First-principles data

[DFT-LDA] Ag1 Cu2 La8 in C2/m, no. 12, -2.4% biaxial strain in the (010) plane: density of states N(E) averaged over approximately EF ± 0.4 eV = 1.153 states/eV per atom
[GGA-PBEsol] rhombohedral Bi in R-3m, no. 166, -0.75% uniaxial strain along [11-20]: volume per atom = 34 A^3/atom; vs measured: unstrained Bi (R-3m): volume 34.99 Å³/atom (4 K, diffraction)
[GGA-PBEsol] Cr3Cu in Cmmm: density of states N(E) averaged over approximately EF ± 0.2 eV = 0.819 states/eV per atom, average electron speed at the Fermi level = 3.716 10⁵ m/s
[SevenNet-0 (machine-learned potential)] Ni7Al in Fm-3m: lowest ω_opt(Γ) (< 0 if imaginary) = 120.1 cm^-1
[r2SCAN+D3(BJ)] C22H8S6 in P-1, no. 2, at 1 GPa: calculated electronic band gap = 1.0 eV
[GGA-PBEsol] B1 C3 Fe2 in Fmm2, no. 42: D_calc = 5.841 g/cm^3, mean nearest-neighbour (NN) spacing = 1.693 Å, length of lattice vector a = 5.254 Å, cell length b = 8.835 Å, lattice parameter c = 7.767 Å, average distance from the Fe site to its 4 nearest neighbors = 2.100 Å
[r2SCAN+D3(BJ)] CH8AsN3O4 in P21/c, no. 14, at 4 GPa: calculated direct band gap = 4.661 eV
[HSEsol] Ga2 Se7 Si2 in C2/m, no. 12: electron effective mass = 0.42 m_e
[mBEEF] As1 O6 Ru2 Sc1 in C2/m, no. 12: calculated electronic band gap = 0.0 eV
[HSE] alpha-TeO2 in P41212, +1% biaxial strain in the (001) plane: volume per atom = 15 A^3/atom; vs measured: unstrained TeO2 (P41212): volume 14.66 Å³/atom (diffraction)
[r²SCAN] Ag2 Cd1 S1 Si1 Te3 in Cm, no. 8 (remark: doubtful): average distance from the Cd site to its 3 nearest neighbors = 2.790 Å
[HSE] cubic K2SnBr6 in Fm-3m, no. 225: calculated direct band gap = 2.239 eV
[r²SCAN] Cu1 La2 Ni1 Si4 in Amm2, no. 38, +1.2% biaxial strain in the (001) plane: calculated electronic band gap = 0.0 eV
[r2SCAN+D3(BJ)] F2 N2 O6 Ti1 in P-3m1, no. 164: E_f = -0.9 eV/atom
[HSE06@PBE] scheelite-type NaO4I in I41/a, -1% biaxial strain in the (001) plane: calculated direct band gap = 3.962 eV
[GAM] Mg2 Ni2 Si3 in C2/m, no. 12, at 4 GPa: calculated electronic band gap = 0.0 eV